First-principles data

Compound; Symmetry; Case; Functional; Result; expt.
SbAs; C2/m; -; r2SCAN+rVV10; "shear modulus G 15 GPa; Young's modulus 38 GPa"; -
LiAl₃Si₂N₆; Pmc2₁; -; hybrid DFT (HSE06); volume per atom 10 Å^3/atom; -
Cr₂InSi; P1̄; -; DFT (r2SCAN); magnetization M 0.0 μ_B/atom; -
V₃Cr₂GaSn₂; I4/m; (101) surface plane; DFT (r2SCAN); surface energy per unit area 1.4 J m-2; -
ScCr2As2; Pnma; -; r2SCAN+rVV10; "theoretical density 5.66 g/cm3; signed distance to the hull of all other phases (positive above) 133 meV per atom; cohesive energy 4.24 eV per atom; total density of states (TDOS) at EF 0.17 per eV per atom"; -
BaMnCu2Ge; P4/nmm; -; DFT (r2SCAN); "shear modulus G 31 GPa; Young's modulus 79 GPa"; -
AlV2O5; C2/c; -; hybrid DFT (HSE06); average altermagnetic spin splitting (HSE06) 0.126 eV; -
Mo3C2H; P63/mmc; -; DFT-PBEsol; ΔHf -0.2 eV per atom; -
SnMoO₃; P2₁/c; -; r2SCAN+rVV10; magnetization M 0.0 μ_B/atom; -
Te₂S₅; P4₂/nmc; -; r2SCAN+rVV10; ΔHf 0.3 eV per atom; -
GdFe3Si2; P63/mmc; -; DFT (r2SCAN); volume per atom 15 Å^3/atom; -
BaSm₂CuO₅; P4/mbm; -; a test of r2SCAN's magnetic order (no splitting calculated); average altermagnetic spin splitting (HSE06) 0.000 eV; -
AuGeNbO5; Pca21; -; DFT (r2SCAN); "theoretical density 8.00 g/cm3; signed distance to the hull of all other phases (positive above) 85 meV per atom; cohesive energy 5.37 eV per atom"; -
NaMg₂Cr₂F₁₄; C2/m; -; r2SCAN+U; "average voltage vs. Li down to 1.5 V 3.29 V; capacity for lithium uptake on discharge to 1.5 V 546 mAh/g; volumetric change when discharged against lithium to a 1.5 V cut-off -7 %"; -
Cs₃CdO₂(NO₃); P1̄; -; DFT (r2SCAN); ΔHf -1.1 eV per atom; -
Fe₂CuAl₃; P4/mmm; -; DFT-PBEsol; volume per atom 12 Å^3/atom; -
Na3InSnVO6; C2; -; r2SCAN+U; "maximum on-site magnetic moment 2.27 μ_B; magnetization 0.00 T; FM stabilisation energy against the most favourable competing order -6 meV per magnetic atom"; -
YCuSe₂; P3m1; -; r2SCAN+rVV10; ΔHf -1.4 eV per atom; -
Zn5N3; R-3m; -; r2SCAN+rVV10; "theoretical density 5.90 g/cm3; signed distance to the hull of all other phases (positive above) 48 meV per atom; cohesive energy 2.87 eV per atom; total density of states (TDOS) at EF 0.14 per eV per atom"; -
ScVO4; P21/c; -; hybrid DFT (HSE06); theoretical band-gap energy 4.7 eV; ScVO4 (I41/amd): optical gap 3.49 eV (77 K, lowest band of the luminescence excitation spectrum)
MoCrB₄; R3m; -; DFT (r2SCAN); volume per atom 8 Å^3/atom; -
NbO₂; P4̄; -; r2SCANh; ΔHf -2.6 eV per atom; NbO2 (I41/a): formation enthalpy -795 kJ/mol (298 K)
RbLa₂C₆O₆N₆Cl; P6₃/m; -; r2SCAN+rVV10; volume per atom 13 Å^3/atom; -
MgRu₂O₅; C2/c; -; DFT (r2SCAN); "maximum on-site magnetic moment 0.76 μ_B; magnetization 0.00 T; magnitude of the spin polarization at the Fermi level 0.00 %; FM stabilisation energy against the most favourable competing order -8 meV per magnetic atom"; -
PtC in the zinc-blende structure; -; -; r2SCAN+rVV10; magnetization M 0.0 μ_B/atom; -
Cs₂AgI; Fm3̄m; (211) surface plane; DFT (r2SCAN); surface energy per unit area 0.1 J m-2; -
Cu₂GeSiO₆; Pmma; -; r2SCAN+U; volume per atom 12 Å^3/atom; -
Sr8V6O19; C2; -; r2SCAN+U; "theoretical density 5.15 g/cm3; signed distance to the hull of all other phases (positive above) 6 meV per atom"; -
Sr₅O₄; I4/mmm; -; DFT (r2SCAN); "theoretical density 4.05 g/cm3; signed distance to the hull of all other phases (positive above) 269 meV per atom; cohesive energy 4.64 eV per atom"; -
RhHgCd; Pmmm; -; r2SCAN+rVV10; "shear modulus G 46 GPa; Young's modulus 122 GPa"; -
Rb2NiCr2Te4; Fmmm; -; r2SCAN+rVV10; "theoretical density 4.99 g/cm3; signed distance to the hull of all other phases (positive above) 118 meV per atom; cohesive energy 3.26 eV per atom"; -
AgAsSe₃; Pna2₁; -; r2SCAN+rVV10; ΔHf -0.1 eV per atom; -